DFT results

With HSE06 hybrid DFT, we obtain for GeTi3O8 [Pmmm, #47] a calculated band gap of 2.99 eV.
Calculations on NaGaO2 [Pna2_1, #33] with DFT (PBE) yield a calculated band gap of 2.86 eV.
With RPBE, we obtain for HfWNbN3 [Imm2, #44] (at 16 gigapascals) a calculated band gap of 0.00 eV.
With DFT-LDA, we obtain for a two-dimensional structure of SnPtS4 (both in-plane lattice constants changed by +1%) a calculated band gap of 1.17 eV.
With DFT (PBE), we obtain for InGaPAs [R3m] (-0.75% biaxial strain in the (0001) plane) (remark: doubtful: the gap is so narrow that the bands may be crossed or inverted) a calculated band gap of 0.12 eV.
With DFT (PBE), we obtain for LuF3 [P-3m1, #164] (-3.6% strain along the [0001] axis, no transverse cell relaxation) (remark: doubtful) a calculated band gap of 7.55 eV.
Calculations on TaIrTe4 [Pmn2_1, #31] (+2% equibiaxial strain in (001)) with HSE06 hybrid DFT yield a calculated band gap of 0.00 eV.
With r2SCAN meta-GGA, we obtain for cubic AlLaO3 [Pm-3m] a calculated band gap of 4.02 eV. When AlLaO3 (R-3c) is measured, the band gap is 5.6 eV (single crystal, optical measurement).
With DFT (PBEsol), we obtain for In2GaAlO6 [R3, #146] (at 2 gigapascals) a calculated band gap of 2.19 eV.
Calculations on Mg2SSe [P4/mmm, #123] with DFT (PBEsol) yield a calculated band gap of 2.12 eV.
With HSE06 hybrid DFT, we obtain for Ba3In2O6 [I4/mmm, #139] (+1.2% [001] uniaxial strain) a calculated band gap of 2.31 eV. In the lab, unstrained Ba3In2O6 (tetragonal, I4/mmm) shows a band gap of 2.8 eV (powder).
Calculations on In3PSb2 [Imm2] (+1.5% uniaxial strain along [100], other dimensions held) with DFT (PBEsol) yield a calculated band gap of 0.00 eV.
Calculations on Mo4SeTe7 [P3m1, #156] (+1.5% equibiaxial strain in (0001)) with HSE06@PBE yield a calculated band gap of 0.70 eV.
With HSEsol, we obtain for PbH4 [Cmcm, #63] a calculated band gap of 0.00 eV.
Calculations on Si4C3Ge [Pm, #6] with DFT (PBEsol) yield a calculated band gap of 0.00 eV.
Calculations on cubic GeTe [Fm-3m] with GW (G0W0@PBE) (remark: doubtful: the step to a band edge, which was taken from another method's bands, may not hold here) yield a calculated band gap of 0.28 eV. Experiment gives GeTe (amorphous) an optical gap of 0.52 eV (298 K, photon energy where absorption coefficient is 100 cm-1).